DFT results

Pt$_{2}$Ta$_{3}$TiW$_{2}$ (space group I4mm); mBEEF; formation energy: -0.43 eV/atom
Hf$_{5}$N$_{8}$Sn (space group F$\bar{4}$3m); hybrid DFT (HSE06); formation energy: -1.40 eV/atom
inverse perovskite Ba$_{3}$GeO (space group Pnma), +2.4% shear, axes [001] and [100]; evGW0@PBEsol; calculated minimum direct band gap: 0.433 eV; vs observed: Ba3GeO (Pnma): optical gap 0.58 eV (at an unstated temperature, by diffuse reflectance, on a polycrystal)
AlLaO$_{5}$Ti (space group C2/c), (001) in-plane biaxial strain of +3%, no out-of-plane cell relaxation; DFT (r2SCAN); calculated band gap: 3.88 eV
K2HfTaO6 (space group P4/mmm), P4/mmm order with 33% unlike pairs; PET-OMAD-S (machine-learned potential); ΔE vs. Fm$\bar{3}$m order: 16.80 meV atom⁻¹
Nb$_{3}$Pt$_{8}$W (space group Immm); SevenNet-l3i5 (machine-learned potential) (remark: without LO-TO splitting); highest Γ-point phonon frequency: 205 1/cm
Sr3In2O6 (space group I4/mmm); AM05 (remark: doubtful: it includes the strain energy of another functional's geometry); formation energy: -2.16 eV/atom
NbO$_{6}$Pb$_{2}$Sn (space group P4/mmm); DFT (r2SCAN); DOS near E$_{F}$ (about ±0.2 eV): 0.426 states/eV per atom
Ba$_{2}$CuO$_{6}$W (space group I4/mmm), ε$_{biax}$ = +2% in the (001) plane; hybrid DFT (HSE06); net magnetic moment μ: 0.10 μB/atom
HgO$_{7}$V$_{2}$Zn (space group C2/m), C2 ordering, 67% unlike pairs; DFT (r2SCAN); formation energy: -2.01 eV/atom
C$_{5}$Si$_{2}$Ta$_{2}$Ti (space group P3m1), under 10 GPa pressure; hybrid DFT (HSE06); calculated band gap: 0.00 eV
ordered Cd$_{0.4}$Zn$_{0.6}$Se (space group I$\bar{4}$m2), ε$_{biax}$ = +2.4% in the (001) plane; hybrid DFT (HSE06); m$_{e}$*: 0.12 m₀